First-principles data

crystal  symmetry  case  functional  remark  result  experiment
Sr2TiMnO6  No. 123  -0.8% biaxial strain in the (001) plane  PBE  not the ground state  magnetic moment 0.30 μ_B/atom  -
WMoTe4  No. 6  -3% biaxial strain in the (001) plane, other dimensions held  PBE+D3(BJ)  -  N(E) within ~0.4 eV of EF 0.321 states/eV per atom; average of the two in-plane principal stresses (tension taken as positive) -6.516 GPa  -
InGaS2  -  two-dimensional structure  r2SCAN  -  electron band mass 0.23 m₀  -
Al2PAs  No. 160  +3% biaxial strain in the (0001) plane, other dimensions held  HSE06@PBE  -  calculated Eg 2.12 eV  -
BaSrTi2O6  No. 6  +1.6% biaxial strain in the (100) plane  PBEsol  -  a-axis lattice constant 3.898 Å; lattice parameter b 3.994 Å; lattice constant c 8.039 Å; density ρ 5.529 g cm⁻³; avg. NN distance rNN 2.073 Å; shortest Ti–X distance (X in the first shell) 1.824 Å  -
Ta2MoOs  No. 225  +3% biaxial strain in the (001) plane  SevenNet-l3i5 (machine-learned potential)  -  lowest zone-center optical phonon frequency (negative if imaginary) 95.86 cm⁻¹  -
NbW2MoTe8  No. 187  -  LDA  doubtful: it includes the strain energy of another functional's geometry  heat of formation -0.23 eV atom⁻¹  -
MoReSe4  -  two-dimensional structure, +1.6% uniaxial strain in its plane, at right angles to a shortest lattice vector  LDA  -  work function Φ 4.67 eV  -
B2 ScAg  No. 221  -  SCAN  -  cell volume per atom 19.5 Å3/atom  volume = 19.86 Å³/atom (diffraction)
MnCr2O4  I41md  -  WC  doubtful: it includes the strain energy of another functional's geometry  heat of formation -2.01 eV atom⁻¹  -
Sr2GaMnO5F  Pmmm  -  PBE  not the ground state; doubtful  N(E) within ~0.2 eV of EF 0.086 states/eV per atom; spin polarization near the Fermi level 81.82 %  -
PtGeSeTe  No. 123  -  PET-OMAD-S (machine-learned potential)  -  cell volume per atom 20.7 Å3/atom  -